Simulation summary

When Ba1 Mn1 O5 Ta1 in Pnma is calculated with r2SCAN+U, the volume per atom is 13.9 Å³/atom.

We ran r2SCAN on C1 Cr2 Ga2 in P63/mmc and found that its volume per atom is 12.5 Å³/atom.

We ran HSE06+D3 on PtGa2SiS6 in P21/c and found that its volume per atom is 19.7 Å³/atom.

We ran r2SCAN on Gd1 N4 Nb1 Si1 in Pna21 and found that its volume per atom is 13.3 Å³/atom.

When Ga7 Ge2 in I4/mmm is calculated with r2SCAN, the volume per atom is 19.9 Å³/atom.

We ran r2SCAN+rVV10 on S5 Y2 Zr1 in Pmc21 (nonmagnetic calculation) and found that its volume per atom is 20.5 Å³/atom.

When Cr3 In2 Mn3 in P4/mmm is calculated with r2SCAN, the volume per atom is 16.4 Å³/atom.

When Co1 In2 Tb1 in Pmma is calculated with r2SCAN, the volume per atom is 21.5 Å³/atom.

We ran r2SCAN on TbH3 in Pmmn and found that its volume per atom is 8.9 Å³/atom.

We ran r2SCAN+rVV10 on Cd4MnTeSe4 in I-4 and found that its volume per atom is 28.8 Å³/atom.

We ran r2SCAN on Au1 Co3 in Pmmn and found that its volume per atom is 12.6 Å³/atom.

We ran r2SCAN on VMoCoAgZnSi in Pm and found that its volume per atom is 14.0 Å³/atom.

When Cr2 Ge2 Hf1 Ti1 in P-62m is calculated with r2SCAN, the volume per atom is 15.7 Å³/atom.

When C1 Ga1 N3 Zn1 in Pmc21 is calculated with r2SCAN+rVV10, the volume per atom is 11.5 Å³/atom.

We ran r2SCAN+U on F6 Fe1 Mn1 in C2/c and found that its volume per atom is 12.6 Å³/atom.

We ran r2SCAN+rVV10 on Cu1 S1 Te1 Y1 in P21/c and found that its volume per atom is 21.4 Å³/atom.

When N1 O5 P1 in P21 is calculated with r2SCAN+rVV10, the volume per atom is 11.7 Å³/atom.

When Cu1 Mg1 Ni1 O3 in Cm is calculated with r2SCAN+U, the volume per atom is 9.5 Å³/atom.

We ran r2SCAN on Cu2 Pt1 Si1 in C2/c and found that its volume per atom is 12.8 Å³/atom.

Experimentally, TaON (P21/c) has a volume of 10.66 Å³/atom (diffraction). When baddeleyite-type TaON is calculated with HSE06, the volume per atom is 10.6 Å³/atom.

We ran r2SCAN+U on PtAu2CrO6 in P2/m and found that its volume per atom is 12.0 Å³/atom.

When Al2 Ge1 Si1 Te6 in P1 is calculated with r2SCAN+rVV10, the volume per atom is 32.8 Å³/atom.

When Co1 O6 Pd2 Zr1 in C2/c is calculated with r2SCAN+U, the volume per atom is 11.5 Å³/atom.

When Si5 Y2 in P-1 is calculated with r2SCAN, the volume per atom is 20.1 Å³/atom.

When Cu2 O5 Sn2 in P1 is calculated with r2SCAN+rVV10, the volume per atom is 11.5 Å³/atom.

When Cu1 P3 in P-4m2 (nonmagnetic calculation) is calculated with r2SCAN+rVV10, the volume per atom is 17.1 Å³/atom.

When Ba3 Ir5 O15 in P4/mbm is calculated with r2SCAN, the volume per atom is 12.9 Å³/atom.

When In1 N2 Y1 in P3m1 is calculated with r2SCAN, the volume per atom is 15.1 Å³/atom.

We ran r2SCAN on B2 Ca7 in P2/m and found that its volume per atom is 33.5 Å³/atom.

We ran r2SCAN on Ca1 In1 in Pm-3m and found that its volume per atom is 28.2 Å³/atom.

When Fe4 Se5 V1 in P4/n is calculated with r2SCAN+rVV10, the volume per atom is 20.6 Å³/atom.

When Se3 Si2 in C2/m is calculated with r2SCAN+rVV10, the volume per atom is 26.3 Å³/atom.